Within r²SCAN+rVV10, ScGe₂InSe₅ [P3m1] is found to have a density of electronic states g(E) within roughly 0.2 eV on either side of the Fermi level of 0.275 states/eV per atom.

Pd₂CuAl [I4/mmm] was studied in DFT (PBEsol), where its ΘD (elastic) equals 370.1 K.

Within DFT (PBEsol), Mn₂Fe₂HfZrSi₄ [C222] (sheared by +1.8% between the [010] and [001] axes) is found to have a calculated band-gap energy of 0.00 eV.

Within PET-MAD-S 1.6 (machine-learned potential), GaAl₃PSb₃ [R3m] is found to have a volume per atom of 27.2 A^3/atom.

ZrPt4Sn [F-43m] was studied in DFT (PBEsol), where its enthalpy of formation equals -0.56 eV/atom.

HfNiSi₂ [P4/nmm] was studied in r²SCAN+SOC, where its volume per atom equals 14.7 A^3/atom.

Within PET-OMAD-S (machine-learned potential), Sr₂SbI [R3̄m] is found to have a B0 of 21 GPa.

ordered In₀.₅Ga₀.₅N [P3m1] (under uniaxial strain of -3% in the [0001] direction) was studied in GW (G₀W₀@PBEsol), where its calculated band-gap energy equals 1.26 eV. Experimentally, In0.5Ga0.5N (alloy, wurtzite, P63mc) has a band gap of 1.75 eV (film, 295 K, optical absorption).